{"formula": "rhombohedral Al5B2P2N5", "sg": "R3m", "xc": "DFT-r2SCAN", "density [g/cm³]": 3.095, "mean distance to the nearest neighbour [Å]": 1.843, "lattice constant a [Å]": 3.098, "lattice constant c [Å]": 55.85, "mean distance from the N site to its first shell of neighbours [Å]": 1.849}
{"formula": "hexagonal ZrCu2Al", "sg": "P63/mmc", "xc": "DFT-r2SCAN", "density of states within about 0.2 eV of the Fermi level [states/eV per atom]": 0.349}
{"formula": "MnSeF", "sg": "P3m1", "xc": "RPA@PBEsol", "remark": "doubtful: it includes the strain energy of another functional's geometry", "energy of formation [eV/atom]": -1.36}
{"formula": "orthorhombic BaSe3", "sg": "Cmcm", "xc": "PET-OMat-S+D3(BJ) (machine-learned potential)", "lowest optical phonon at the zone centre (negative if imaginary) [cm⁻¹]": 39.97, "mean lattice thermal conductivity at 300 K [W/(m K)]": 0.627, "mean lattice thermal conductivity at 300 K with a single isotope of each element [W/(m K)]": 0.627, "experiment": "BaSe3 (P-421m): thermal conductivity = 1.07 W/(m K) (polycrystal, 295 K, total thermal conductivity of a semiconductor)"}
{"formula": "rhombohedral KAuF6", "sg": "R-3m", "xc": "DFT (LDA)", "remark": "without LO-TO splitting", "top optical phonon [cm-1]": 628}
{"formula": "hexagonal NbPt3", "sg": "P63/mmc", "xc": "SCAN", "volume [Å³/atom]": 15.2, "experiment": "NbPt3 (P21/m): volume = 15.35 Å³/atom (diffraction)"}
{"formula": "trigonal Ga5AlP4As2", "sg": "P3m1", "xc": "r²SCAN+D3(BJ)", "calculated band gap [eV]": 0.75}
{"formula": "CdZn3Hg2S5Se", "sg": "Cm", "xc": "DFT-HSE06", "lowest optical phonon at the zone centre (negative if imaginary) [cm⁻¹]": 22.63}
{"formula": "tetragonal ordered Sn0.375Ge0.625", "sg": "P-4m2", "case": "(110) in-plane biaxial strain of +1.5%", "xc": "PET-MAD-S 1.6 (machine-learned potential)", "remark": "without LO-TO splitting", "top optical phonon [cm-1]": 249}
{"formula": "Mg4SnSe2Te3", "sg": "R3m", "xc": "DFT-HSE06", "energy of formation [eV/atom]": -0.95}
{"formula": "LuWO4", "sg": "Cmmm", "xc": "DFT-PBEsol", "volume [Å³/atom]": 12.4}
{"formula": "1T-VSe2", "sg": "P-3m1", "case": "-0.8% biaxial strain in the (0001) plane", "xc": "rVV10", "volume [Å³/atom]": 20.6}
{"formula": "L12 Ni3Sn", "sg": "Pm-3m", "xc": "PET-OMat-S (machine-learned potential)", "energy of formation [eV/atom]": -0.18, "experiment": "Ni3Sn (P63/mmc): formation enthalpy = -93.8 kJ/mol"}
{"formula": "tetragonal Y2O2BrI", "sg": "P4mm", "xc": "DFT (LDA)", "energy of formation [eV/atom]": -3.25}
{"formula": "tetragonal Mn4Ru2Al3Ga3", "sg": "I4/mmm", "xc": "DFT-PBEsol", "density of states within about 0.4 eV of the Fermi level [states/eV per atom]": 0.776, "spin polarisation near the Fermi level [%]": -53.71, "highest zone-centre vibration of the computed cell [cm⁻¹]": 339.7, "largest spin moment on one atom [μB]": 2.059}
{"formula": "LaPbSbO6", "sg": "P312", "case": "+1% biaxial strain in the (11-20) plane", "xc": "DFT-PBEsol", "volume [Å³/atom]": 15.0}